Computed values

[PBE] InMn2NaTe4 (I-42m), ε_[110] = +4.5%, uniaxial: magnetization M = 0.0 μ_B/atom
[PBE] MnTiO2Br2, sheet: magnetization M = 0.8 μ_B/atom
[PBEsol] BaFe2TiO6 (R3), +2% uniaxial strain along [0001]: magnetization M = 0.0 μ_B/atom
[LDA] Zn2MnO3 (Cm), lattice fixed to that of CoZn2O3: magnetization M = 0.0 μ_B/atom
[r2SCAN] Co2PtNi (Pmmm): magnetization M = 1.2 μ_B/atom
[AM05] B2 cobalt aluminide, lattice fixed to that of CoFe: magnetization M = 0.0 μ_B/atom
[r2SCAN] GdScO3 (Pnma), +1.6% uniaxial strain along [010]: magnetization M = 1.4 μ_B/atom
[PBEsol] Li2CoCl4 (Cmmm), -1.5% biaxial strain in the (001) plane: magnetization M = 0.4 μ_B/atom; vs measured: unstrained Li2CoCl4 (Cmmm): saturation moment per atom 0.34 μB (powder, in a saturating field, 2.5 K, SQUID magnetisation at 70 kOe)
[PBE] Co2Cr3MnC4 (Cmcm): magnetization M = 0.0 μ_B/atom
[PBE] CoNiO2 (R-3m), lattice fixed to that of PtCoO2: magnetization M = 0.0 μ_B/atom
[PBE+U] LiGd5Te8 (I-4): magnetization M = 0.0 μ_B/atom
[PBEsol] CoSrCO2 (P4/mmm): magnetization M = 0.1 μ_B/atom